DFT-r2SCAN gives cubic perovskite SrSnO3 (under 8 GPa) a volume per atom of 12.9 Å³/atom. In the lab, SrSnO3 (Pnma) at ambient pressure shows a volume of 13.13 Å³/atom (diffraction).

GFN1-xTB (tight binding) gives NbMoS2Se2 (P3m1) a volume per atom of 17.9 Å³/atom.

DFT-PBEsol predicts that ordered In0.25Al0.75N (P3m1) (under 15 GPa) has a static k value of 9.0.

r2SCAN+rVV10 gives ordered W0.25Mo0.75Te2 (P-6m2) a volume per atom of 25.7 Å³/atom.